H2ZnO2 (P-3m1) was studied in MACE-MPA-0+D3(BJ) (machine-learned potential), where its volume equals 8.3 Å³ per atom. Experiment gives H2ZnO2 (P212121) a volume of 10.65 Å³/atom (50 K, diffraction). Within PBE+D3(BJ), Na substituting for Cs in CsRb3H4 (Pm-3m) (1 in 4) (remark: doubtful: it includes the strain energy of another functional's geometry) is found to have a ΔE_sub of 0.49 eV. monoclinic CoGe(100) surface (5.7 Å thick layer) was studied in PBEsol, where its electron work function equals 4.54 eV. The V_N^0 defect (next to 2 Ge and 1 Sn) in ordered Sn1.5Ge1.5N4 (P-6) (28-site supercell) was studied in optB88-vdW, where its computed highest occupied to lowest unoccupied eigenvalue gap equals 0.000 eV. ordered Si0.5Sn0.5(010) surface (Cm) (H-passivated thin film, t = 6.3 Å) was studied in PBEsol, where its valence band maximum below the vacuum level equals 4.67 eV. half-Heusler ScPdSb(110) surface (F-43m) (6.7 Å thick layer) was studied in r2SCAN, where its electron work function equals 3.97 eV. Within LDA, a (010) film of TiAl2 (about 12 Å thick, with Co for the outermost Al) is found to have a computed band-gap energy of 0.00 eV. Within PBE+D3(BJ), As2Se3 (C2/m) is found to have a computed smallest valence-to-conduction band gap at the same k-point of 0.623 eV. When As2Se3 (phase not stated) is measured, the smallest direct gap is 2.2 eV (single crystal, optical absorption and photoconduction).